Within EAM (force field), Co3Pd2Ni2 (R3m) (+0.8% biaxial strain in the (0001) plane) is found to have an atomic volume of 12.5 Å3/atom. Within GGA-PBEsol, BaN2 (barium pernitride) (#139) is found to have a lowest optical phonon frequency at Γ (imaginary shown as negative) of 222.7 1/cm. Sn2GeSi (#115) (-1% biaxial strain in the (001) plane) was studied in r2SCAN+rVV10, where its total energy per atom referenced to zero strain equals 1.864 meV per atom and its mean in-plane normal stress in the tension-positive convention equals -1.086 GPa. HfZrO4 (HZO) (#115) (-1.6% biaxial strain in the (110) plane) was studied in GGA-PBE, where its theoretical bandgap energy equals 4.22 eV. Within GGA-PBEsol, PbZrO3 (P4mm) is found to have a theoretical direct gap E_g,dir of 2.603 eV. Measurements on LaNbO4 (C2/c) find an optical gap of 4.35 eV (from a fit that allows for excitons, at an unstated temperature, by diffuse reflectance, on a powder). Within GW (G0W0@PBE), LaNbO4 (lanthanum niobate) (#115) is found to have a theoretical bandgap energy of 2.35 eV. Within GGA-PBEsol, CdMgSSe (#160) is found to have a total (electronic + ionic) dielectric constant of 8.4. Within GGA-PBE, InAu7O4 (C2/m) (+3% biaxial strain in the (100) plane) (remark: doubtful) is found to have a hole eff. mass (directional harmonic avg.) of 2.043 mₑ.